GaAl4N5 in R3m
functional: DFT-PBE
computed energy band gap: 2.96 eV

Pb3CdSn2S6 in Cmmm, +1.5% biaxial strain in the (100) plane, other dimensions held
functional: DFT-r2SCAN
computed energy band gap: 0.00 eV

ScAlN2 in R-3m
functional: DFT-PBE
computed energy band gap: 0.77 eV

W3MoSe12 in P4, under 4 GPa
functional: revPBE
computed energy band gap: 0.00 eV

LaY2ScO6 in R3, +2% uniaxial strain along [11-20]
functional: DFT-PBE
computed energy band gap: 4.25 eV

GaAlN2 in Pm
functional: DFT (LDA)
computed energy band gap: 3.12 eV

ZnAl2Se4 (zinc aluminum selenide) in Fd-3m, fixed ZnMn2Se4 cell
functional: DFT-PBE
computed energy band gap: 1.71 eV
measured: unstrained ZnAl2Se4 (I-4): band gap = 3.5 eV (single crystal, 298 K)

Pb3In2O5F2 in I4/mmm
functional: LDA+U
computed energy band gap: 1.84 eV

SnSi2O6 in C222
functional: PBE0
computed energy band gap: 5.89 eV

VTiSi2 in Cmmm
functional: LAK
computed energy band gap: 0.00 eV

Lu2S3 in R-3c
functional: HSE06@PBE
computed energy band gap: 3.57 eV
measured: band gap = 3.44 eV (295 K, optical absorption edge)

Sc5InN6 in Cmmm, -3% (001) biaxial strain, out-of-plane dimension fixed
functional: DFT (LDA)
remark: doubtful: the gap is so narrow that the bands may be crossed or inverted
computed energy band gap: 0.07 eV